r²SCAN+rVV10 run on CoZn3 in I4/mmm, (101) slab finished: specific surface energy = 1.7 J m-2
HSE06 run on ordered Hg0.5Cd0.5P2 in Pc finished: calculated E_g (direct) = 1.01 eV, calculated E_g^SOC = 1.02 eV
r2SCAN run on Pt2CuGa in P4/mmm finished: density = 15.57 g/cc, energy relative to the most stable decomposition products = 6 meV atom⁻¹, cohesive energy of the solid = 5.02 eV per atom, N(E_F) = 0.19 per eV per atom
r2SCAN run on Mn3GaB in Pm-3m finished: average volume per atom = 13 A^3/atom
r2SCAN run on ErMo15C8 in Cm finished: shear elastic modulus = 141 GPa, Young's modulus = 360 GPa
r²SCAN+U run on Fe5O8 in P2_1/c finished: magnetization M = 0.0 μ_B/atom
the study of doping limits (r²SCAN, against HSE06's band edges) run on In2GaAlO6 in Cm finished: E_C − E_F at the n-type doping limit = -1.38 eV
r²SCAN+rVV10 run on K2AgVSe4 in Fddd finished: density = 4.10 g/cc, energy relative to the most stable decomposition products = -21 meV atom⁻¹, cohesive energy of the solid = 3.58 eV per atom
r²SCAN+rVV10 run on CuAl21S32 in P-4m2 finished: average volume per atom = 18 A^3/atom
r2SCAN run on MgZn2O3 in Cmc2_1, gap: HSE06, wavelength: 589, thickness: 500 finished: calculated Kane energy at the minimum direct band gap = 5.22 eV
r2SCAN run on Mn2O3 in Pbcn finished: maximum local magnetic moment = 3.20 μB, net magnetization = 0.00 T, energy advantage of parallel spin alignment over the best alternative arrangement = -47 meV per magnetic atom; vs experiment: Mn2O3 (Pbca): ordered moment 4.2 μB (for Mn, 2 K, neutron powder diffraction)
r2SCAN run on AuReN2 in P-6m2, (10-11) slab finished: specific surface energy = 2.1 J m-2
HSE06 run on La5Nb2O12 in C2/m finished: calculated E_g (direct) = 1.87 eV
r²SCAN+rVV10 run on scandium orthovanadate (ScVO4) in Pnma finished: density = 3.41 g/cc, cohesive energy of the solid = 6.55 eV per atom; vs experiment: ScVO4 (I41/amd): density 3600 kg/m³
r2SCAN run on YTi36Si17N18 in P-6m2 finished: magnetization M = 0.0 μ_B/atom
r2SCAN run on CrB-type ZrAl, (112) slab finished: work function = 3.9 eV
r²SCAN+rVV10 run on LiNO3 in P4332, (100) surface finished: specific surface energy = 0.2 J m-2
r²SCAN+rVV10 run on Ta3S in P4/nmm, (001) slab finished: specific surface energy = 0.3 J m-2
r²SCAN+rVV10 run on K2BeSnSe4 in I-42m finished: formation energy from the elements = -1.0 eV per atom
r²SCAN+rVV10 run on KSc24Te27 in P-62m finished: formation energy from the elements = -1.4 eV per atom
r2SCAN run on MnFeCo2 in Fm-3m finished: mean energy for a set of vacant lattice sites = 2.29 eV
r²SCAN+rVV10 run on Na2Zr3As3S2 in I4/mmm finished: density = 4.84 g/cc, energy relative to the most stable decomposition products = 58 meV atom⁻¹, cohesive energy of the solid = 4.89 eV per atom, N(E_F) = 0.37 per eV per atom
r²SCAN+rVV10 run on BaCO3 in R3m finished: density = 4.55 g/cc, energy relative to the most stable decomposition products = 18 meV atom⁻¹, cohesive energy of the solid = 6.17 eV per atom; vs experiment: BaCO3 (Pnma): density 4.3 g/cm³ (synthetic)
r²SCAN+rVV10 run on CoTaTe2 in Pmna finished: magnetization M = 0.0 μ_B/atom